Computed values

Ga3AlBAs5 in Imm2, (100) surface, 7.7 Å film
functional: r2SCAN
IP: 5.01 eV

orthorhombic ordered Mg0.5Cd0.5S in Pmmn, Se on the S site (next to 4 Cd and 2 Mg), sublattice concentration 1/16
functional: PBEsol
theoretical largest gap near EF: 1.053 eV
theoretical energy gap between occupied and unoccupied states: 1.053 eV

corundum-type In2S3, Se on the S site, sublattice concentration 1/24
functional: MS0
remark: doubtful: it includes the strain energy of another functional's geometry
ΔE_sub: 0.25 eV

monoclinic Pt3HfS8 in C2/m, Al on the Pt site (site 2 of 2), sublattice concentration 1/9
functional: HSE06+D3(BJ)
remark: doubtful: it includes the strain energy of another functional's geometry
ΔE_sub: -1.30 eV

tetragonal ordered CdS0.5Se0.5 (110) in I41/amd, 7.8 Å thick film
functional: PBEsol
IP: 5.08 eV

hexagonal Ta2BP in P63/mmc
functional: PET-OMAD-S (machine-learned potential)
C44: 199.5 GPa
νH: 0.235
longitudinal sound velocity vl (polycrystalline): 5.742 km/s
transverse sound velocity vt of the polycrystalline aggregate: 3.379 km/s
ΘD (elastic): 465.1 K

tetragonal BPSe4 in I-4
functional: r2SCAN
lattice parameter along the a axis: 5.706 Å
c-axis length: 8.535 Å

cubic Rh3Ca4H12 in Im-3m, O on the H site (1-fold site), sublattice concentration 1/24
functional: rMS-RPBEl
remark: doubtful: it includes the strain energy of another functional's geometry
ΔE_sub: -3.34 eV

rhombohedral AlGa3Mg2O8 in R3m, neutral Mg-on-Ga antisite defect, 28-atom supercell, referenced to the pure elements
functional: PBEsol
formation energy E_f: 0.67 eV

ScAg5 in Amm2
functional: TM
density of states within about 0.4 eV of the Fermi energy: 0.529 states/eV per atom

CaHgBr2 in R-3m
functional: r2SCAN
C13: 3.61 GPa
C33: 9.86 GPa
C44: 2.49 GPa
νH: 0.257
longitudinal sound velocity vl (polycrystalline): 1.849 km/s
transverse sound velocity vt of the polycrystalline aggregate: 1.058 km/s

Ba2AuSb in Fm-3m
functional: r2SCAN
theoretical largest gap near EF: 0.907 eV
theoretical energy gap between occupied and unoccupied states: 0.907 eV

tetragonal ordered Ta0.125Nb0.875 in I4/mmm, neutral Nb-on-Ta antisite defect, 32-atom supercell, Ta-rich conditions
functional: HSE06
remark: doubtful: it includes the strain energy of another functional's geometry
formation energy E_f: 0.01 eV

orthorhombic NbYN2O in Pmc21
functional: MACE-MPA-0 (machine-learned potential)
average volume per atom: 13.5 Å^3/atom

tetragonal Zn2La2AsSbO2 in P4mm
functional: r2SCAN
lattice parameter along the a axis: 4.158 Å
c-axis length: 9.366 Å

orthorhombic ordered In0.2Al0.8N in Imm2, neutral N vacancy (next to 3 Al and 1 In), 50-atom supercell
functional: DD-r²SCANH
theoretical largest gap near EF: 2.382 eV
theoretical energy gap between occupied and unoccupied states: 1.700 eV
net spin magnetization integrated over the cell: 1 μB
maximum site-projected spin moment: 0.073 μB
experiment: In0.2Al0.8N (alloy, P63mc): band gap 4.24 eV (film, along c, 300 K, spectroscopic ellipsometry)

trigonal ordered Hf0.2Ti0.8Te2 in P-3m1, neutral Te vacancy (site 5 of 5), 45-atom supercell
functional: optB88-vdW
density of states within about 0.4 eV of the Fermi energy: 0.564 states/eV per atom

ScAgH4Cr2O10 in P-1
functional: r2SCAN
lattice parameter along the a axis: 5.582 Å
b lattice parameter: 6.041 Å
c-axis length: 7.318 Å

SnSi6C2Ge5 in R3m, Pb substituting for Si (site 5 of 6), 1 in 18
functional: r2SCAN
density of states within about 0.4 eV of the Fermi energy: 0.060 states/eV per atom

tetragonal SnPtRuSc (100) in I-4m2, 8.6 Å thick film
functional: HISS
E_vac − EF: 3.97 eV

hexagonal FeCa6N5 in P63/mcm, neutral interstitial Cu, 24-atom supercell
functional: AM05
density of states within about 0.4 eV of the Fermi energy: 0.289 states/eV per atom
spin polarization P close to the Fermi level: 19.04 %
net spin magnetization integrated over the cell: 5 μB
maximum site-projected spin moment: 1.786 μB

TiCu2Ni3 in Imm2
functional: HSE06
density of states within about 0.4 eV of the Fermi energy: 0.407 states/eV per atom
shear modulus (VRH average): 68.38 GPa
polycrystalline Young's modulus (Hill): 181.5 GPa
maximum zone-centre vibrational frequency of the computational cell: 432.1 cm⁻¹
ΔH_mix relative to TiCu5 (F-43m) and TiNi5 (F-43m): 8.947 meV atom⁻¹
νH: 0.327

orthorhombic In4P2AsSb in Pmm2, Bi on the P site (site 3 of 3), sublattice concentration 1/8
functional: r2SCAN
lattice parameter along the a axis: 4.353 Å
b lattice parameter: 17.60 Å
c-axis length: 6.139 Å
mean distance between the dopant and its 4 nearest neighbours: 2.874 Å
change in cell volume per atom: 2.759 %

stannite ZnCu2SiTe4
functional: DD-RSH-CAM
theoretical largest gap near EF: 1.188 eV
theoretical energy gap between occupied and unoccupied states: 1.188 eV
experiment: band gap 1.47 eV (tetragonal)

tetragonal SnCdAs2 in P-4m2
functional: r2SCAN
lattice parameter along the a axis: 4.280 Å
c-axis length: 6.190 Å

orthorhombic RhIr2Fe (110) in Pmm2, 8.7 Å thick film
functional: PBEsol
remark: not the ground state
magnetic moment per atom: 0.61 μB per atom

monoclinic SnGe9Si2 in Cm, neutral Ge vacancy (site 5 of 9), 36-atom supercell, referenced to the pure elements
functional: PBEsol
formation energy E_f: 2.50 eV

tetragonal CrTi2Zr2N5 (110) in I4mm, 4.4 Å thick film
functional: HSE06
remark: not the ground state
E_vac − EF: 2.39 eV

cubic AlNiCoTa (110) in F-43m, 8.3 Å thick film
functional: SOGGA
theoretical electronic band gap: 0.00 eV

rhombohedral Al2GaSc2N5 in R3m, neutral Sc vacancy (site 2 of 2), 40-atom supercell, referenced to the pure elements
functional: r2SCAN
formation energy E_f: 9.15 eV

trigonal Ga6Y2La in P-31m, Sn on the Ga site, sublattice concentration 1/18
functional: r²SCAN+SOC
density of states within about 0.4 eV of the Fermi energy: 0.377 states/eV per atom

cubic GaTa6Sb in Pm-3, neutral Sb-on-Ta antisite defect, 32-atom supercell, referenced to the pure elements
functional: r2SCAN
formation energy E_f: 0.91 eV